monoclinic InMg2O4 (space group P2_1/m, no. 11) by r2SCAN -> theoretical least direct gap 0.96 eV
monoclinic Co2Ba2O5 (space group P2_1, no. 4) by r2SCANh -> theoretical least direct gap 2.35 eV, density 5.73 g/cm³, energy above competing phases -28 meV/atom
PdTe6O13 (space group P-1), no spin by HSE06+D3 -> theoretical least direct gap 2.31 eV, density 6.20 g/cm³
orthorhombic Se2Br (space group Pnma, no. 62) by HSE06 -> theoretical least direct gap 1.31 eV
tetragonal GeNb2MoO10 (space group P-4, no. 81) by HSE06 -> theoretical least direct gap 3.61 eV
CdI2-type SiS2 (space group P-3m1) by HSE06 -> theoretical least direct gap 2.83 eV
V2SiO4 (space group Pnma) by HSE06 -> theoretical least direct gap 3.13 eV
monoclinic InZn2AgSe4 (space group Pc, no. 7) by HSE06 -> theoretical least direct gap 1.54 eV
monoclinic CdAg2GeTe2Se2 (space group C2, no. 5) by HSE06 -> theoretical least direct gap 0.79 eV
trigonal MoGa3O6 (space group P-3m1, no. 164) by HSE06 -> theoretical least direct gap 1.85 eV
trigonal Ge3N4 (space group P-3m1, no. 164) by r2SCAN -> theoretical least direct gap 2.76 eV
perovskite TcCaO3 by HSE06 -> theoretical least direct gap 2.64 eV, density 5.36 g/cm³
tainiolite (K0.5Li0.5MgSi2O5F) by r2SCAN+rVV10 -> theoretical least direct gap 6.33 eV
orthorhombic PtSrS2 (space group Cmcm, no. 63) by HSE06 -> theoretical least direct gap 1.45 eV
Bi2UO6 (space group Pca21) by HSE06 -> theoretical least direct gap 3.44 eV
rhombohedral SnPbSe2 (space group R-3m, no. 166) by HSE06 -> theoretical least direct gap 0.13 eV
orthorhombic Be2SiO4 (space group Pmn2_1, no. 31) by HSE06 -> theoretical least direct gap 8.12 eV [lab value: Be2SiO4 (R-3): band gap = 8.5 eV (single crystal, 300 K, estimate from VUV reflection and luminescence excitation spectra)]
hexagonal GaInS3 (space group P6_1, no. 169) by HSE06 -> theoretical least direct gap 3.21 eV [lab value: band gap = 2.73 eV (imaging spectroscopic ellipsometry)]
monoclinic Cu2Ge2O5 (space group Cc, no. 9) by r2SCAN -> theoretical least direct gap 0.89 eV
orthorhombic HfBiCl7 (space group Pmc2_1, no. 26) by HSE06 -> theoretical least direct gap 3.04 eV
cubic TiCaF6 (space group Fm-3m, no. 225) by HSE06 -> theoretical least direct gap 7.07 eV
tetragonal ZnCo4Mo3Ge4 (space group I-42m, no. 121) by HSE06 -> theoretical least direct gap 1.02 eV
orthorhombic NbSnBaN3 (space group Pna2_1, no. 33) by r2SCAN -> theoretical least direct gap 1.38 eV
triclinic Ta2CO7 (space group P-1, no. 2) by r2SCAN+rVV10 -> theoretical least direct gap 3.67 eV
triclinic SnGe2O5 (space group P-1, no. 2) by r2SCAN+rVV10 -> theoretical least direct gap 2.45 eV
orthorhombic Zn2S3 (space group I2_12_12_1, no. 24) by r2SCAN+rVV10 -> theoretical least direct gap 1.51 eV
monoclinic In4C3H10SF12 (space group Cm, no. 8) by r2SCAN -> theoretical least direct gap 2.30 eV
cubic SiB4CO6 (space group F-43m, no. 216) by HSE06 -> theoretical least direct gap 5.63 eV
Cu3VO5 (space group C2/m) by r2SCAN+U -> theoretical least direct gap 0.10 eV
tetragonal Ga3CuP2S2 (space group P-4m2, no. 115) by HSE06 -> theoretical least direct gap 1.92 eV
hexagonal GdAsO3 (space group P6_3/mmc, no. 194) by HSE06 -> theoretical least direct gap 2.27 eV, density 6.57 g/cm³, energy above competing phases 411 meV/atom
trigonal In2S3 (space group P-3m1, no. 164), non-spin-polarized by r2SCAN+rVV10 -> theoretical least direct gap 1.30 eV [lab value: In2S3 (β, I41/amd): smallest direct gap = 2.0 eV (300 K, optical)]